{"formula": "ordered Mg0.5Zn0.5S0.75Se0.25", "sg": "R3m", "case": "Ga_Zn center (next to 4 S), 1 in 8", "xc": "r²SCAN+D4", "remark": "doubtful: the moment doesn't fit the electron count, so bands are partly filled on this k-mesh", "calculated widest gap near the Fermi level [eV]": 1.624, "calculated gap between filled and empty levels [eV]": 0.000}
{"formula": "chalcopyrite silver indium selenide", "sg": "I-42d", "case": "Na_Ag center, 1 in 8", "experimental value": "undoped AgInSe2 (I-42d): band gap 1.23 eV (approximate)", "xc": "evGW@r²SCAN", "calculated widest gap near the Fermi level [eV]": 0.716, "calculated gap between filled and empty levels [eV]": 0.716}
{"formula": "Cu2B2SSe3", "sg": "C2", "xc": "DD-RSH-CAM", "calculated widest gap near the Fermi level [eV]": 2.642, "calculated gap between filled and empty levels [eV]": 2.642}
{"formula": "MgCaSrPSb", "sg": "Cc", "case": "Mg_Sr (q = 0) center, 30-atom cell", "xc": "CAM-B3LYP", "calculated widest gap near the Fermi level [eV]": 4.188, "calculated gap between filled and empty levels [eV]": 4.188}
{"formula": "Cd4Mg2SeTe5", "sg": "P3m1", "case": "As_Te center (site 1 of 5), 1 in 15", "xc": "HSE06 hybrid DFT", "calculated widest gap near the Fermi level [eV]": 1.426, "calculated gap between filled and empty levels [eV]": 0.000}
{"formula": "francium manganese bromide (FrMnBr3)", "sg": "P63/mmc", "case": "Te_Br center, 1 in 18", "xc": "DFT (PBEsol)", "remark": "not the ground state; doubtful", "calculated widest gap near the Fermi level [eV]": 0.225}
{"formula": "cobalt technetium chloride (CoTcCl6)", "sg": "P-31m", "xc": "HSE06 hybrid DFT", "calculated widest gap near the Fermi level [eV]": 2.622, "calculated gap between filled and empty levels [eV]": 2.622, "largest spin moment on one atom [μB]": 2.625}
{"formula": "HfZr3O8", "sg": "I-42m", "case": "neutral Zr-on-Hf antisite, 48-atom cell", "xc": "HSE06 hybrid DFT", "calculated widest gap near the Fermi level [eV]": 5.794, "calculated gap between filled and empty levels [eV]": 5.794}
{"formula": "barium titanium tin oxide (Ba3Ti2SnO9)", "sg": "Cmm2", "xc": "HSE12s", "calculated widest gap near the Fermi level [eV]": 4.387, "calculated gap between filled and empty levels [eV]": 4.387}
{"formula": "β-gallium(II) sulfide", "sg": "P63/mmc", "experimental value": "band gap 2.5 eV", "xc": "MGGAC", "calculated widest gap near the Fermi level [eV]": 2.294, "calculated gap between filled and empty levels [eV]": 2.294}
{"formula": "BaWN3", "sg": "C2/m", "xc": "HSE06 hybrid DFT", "calculated widest gap near the Fermi level [eV]": 2.058, "calculated gap between filled and empty levels [eV]": 2.058}
{"formula": "AuSbS2", "sg": "P-1", "case": "v_S (q = 0) center (site 2 of 2), 32-atom cell", "xc": "B1WC", "calculated widest gap near the Fermi level [eV]": 1.891, "calculated gap between filled and empty levels [eV]": 1.891}
{"formula": "potassium thallium tantalum selenide (KTl2TaSe4)", "sg": "I-42m", "case": "Tl_K (q = 0) center, 32-atom cell", "xc": "r2SCAN meta-GGA", "calculated widest gap near the Fermi level [eV]": 2.510, "calculated gap between filled and empty levels [eV]": 2.510}
{"formula": "2H-tin disulfide", "case": "Ge_Sn center, 1 in 9", "experimental value": "SnS2 (P-3m1): band gap 2.28 eV (single crystal, p-type, halogen-free vapor transport, 5% excess sulfur)", "xc": "rVV10", "calculated widest gap near the Fermi level [eV]": 0.782, "calculated gap between filled and empty levels [eV]": 0.782}
{"formula": "K2FeC4O4", "sg": "Fddd", "case": "Co substituting for Fe, 1 in 4", "xc": "HSE06 hybrid DFT", "calculated widest gap near the Fermi level [eV]": 2.505, "calculated gap between filled and empty levels [eV]": 0.950, "net spin moment of the cell [μB]": 1, "largest spin moment on one atom [μB]": 0.337}
{"formula": "hexagonal tungsten disilicide", "experimental value": "WSi2 (hexagonal, P6222): band gap 0.4 eV (film, resistivity vs temperature)", "xc": "HSE06 hybrid DFT", "calculated widest gap near the Fermi level [eV]": 0.470, "calculated gap between filled and empty levels [eV]": 0.470}
{"formula": "sodium nickel chromium fluoride (Na2NiCrF7)", "sg": "Imma", "case": "v_F (q = 0) center (next to 1 Cr), 44-atom cell", "xc": "HSE06 hybrid DFT", "remark": "not the ground state", "calculated widest gap near the Fermi level [eV]": 3.132, "calculated gap between filled and empty levels [eV]": 3.132, "net spin moment of the cell [μB]": 21, "largest spin moment on one atom [μB]": 3.200}
{"formula": "ordered Mg0.5Zn0.5S", "sg": "Pna21", "case": "Se_S center (site 2 of 2), 1 in 16", "xc": "HSE06 hybrid DFT", "calculated widest gap near the Fermi level [eV]": 3.999, "calculated gap between filled and empty levels [eV]": 3.999}
{"formula": "cesium gallium sulfide (CsGaS3)", "sg": "P21/c", "experimental value": "band gap 2.78 eV (powder, optical absorption edge)", "xc": "DD-PBE0", "calculated widest gap near the Fermi level [eV]": 4.597, "calculated gap between filled and empty levels [eV]": 4.597}
{"formula": "half-Heusler RhTiSb", "xc": "HSE06 hybrid DFT", "calculated widest gap near the Fermi level [eV]": 1.508, "calculated gap between filled and empty levels [eV]": 1.508}
{"formula": "delafossite CuGaO2", "sg": "R-3m", "case": "P substituting for Ga, 25% P", "experimental value": "undoped CuGaO2 (R-3m): band gap 2.55 eV (powder, optical absorption)", "xc": "HSE12s", "calculated widest gap near the Fermi level [eV]": 2.545, "calculated gap between filled and empty levels [eV]": 2.545}
{"formula": "ilmenite-type ZnTiO3", "sg": "R-3", "experimental value": "band gap 3.1 eV", "xc": "N12", "calculated widest gap near the Fermi level [eV]": 3.118, "calculated gap between filled and empty levels [eV]": 3.118}
{"formula": "sodium scandium chromium selenide (Na2ScCrSe4)", "sg": "P2/m", "case": "Cd_Cr center, 1 in 4", "xc": "r2SCAN meta-GGA", "remark": "doubtful: the moment doesn't fit the electron count, so bands are partly filled on this k-mesh", "calculated widest gap near the Fermi level [eV]": 1.071, "calculated gap between filled and empty levels [eV]": 0.000}
{"formula": "Ag3NbSe2Te2", "sg": "Cmm2", "case": "Zn substituting for Ag (site 2 of 2), 1 in 12", "xc": "r2SCAN meta-GGA", "calculated widest gap near the Fermi level [eV]": 0.623, "calculated gap between filled and empty levels [eV]": 0.393}
{"formula": "Zn6S4SeTe", "sg": "Cm", "case": "neutral Zn vacancy (site 2 of 6), 36-atom cell", "xc": "HSE06 hybrid DFT", "calculated widest gap near the Fermi level [eV]": 1.295, "calculated gap between filled and empty levels [eV]": 1.295}
{"formula": "RbLi2SbBr6", "sg": "R-3", "xc": "DFT (PBEsol)", "calculated widest gap near the Fermi level [eV]": 2.877, "calculated gap between filled and empty levels [eV]": 2.877}
{"formula": "CaSr2P2O8", "sg": "R-3m", "case": "As_P center, 1 in 8", "xc": "vdW-DF3-opt1", "calculated widest gap near the Fermi level [eV]": 5.075, "calculated gap between filled and empty levels [eV]": 5.075}
{"formula": "AlIn5P5As", "sg": "Cm", "xc": "HSE06 hybrid DFT", "calculated widest gap near the Fermi level [eV]": 1.499, "calculated gap between filled and empty levels [eV]": 1.499}
{"formula": "sphalerite (zinc sulfide)", "case": "Mo_Zn center, 1 in 16", "experimental value": "undoped ZnS (β, F-43m): band gap 3.54 eV (300 K)", "xc": "HSE06 hybrid DFT", "calculated widest gap near the Fermi level [eV]": 2.010, "calculated gap between filled and empty levels [eV]": 1.411}
{"formula": "Al5InP5Sb", "sg": "Cm", "xc": "HSE12s", "calculated widest gap near the Fermi level [eV]": 1.343, "calculated gap between filled and empty levels [eV]": 1.343}
{"formula": "MnSr2Ge2OS6", "sg": "P-421m", "case": "Sb_Ge center, 1 in 8", "experimental value": "undoped MnSr2Ge2OS6 (tetragonal, P-421m): band gap 3.2 eV", "xc": "GW (G0W0 from r²SCAN)", "remark": "not the ground state; doubtful", "calculated widest gap near the Fermi level [eV]": 1.645}
{"formula": "GaInZnSe3Te", "sg": "P1", "xc": "GW (G0W0 from r²SCAN)", "calculated widest gap near the Fermi level [eV]": 2.048, "calculated gap between filled and empty levels [eV]": 2.048}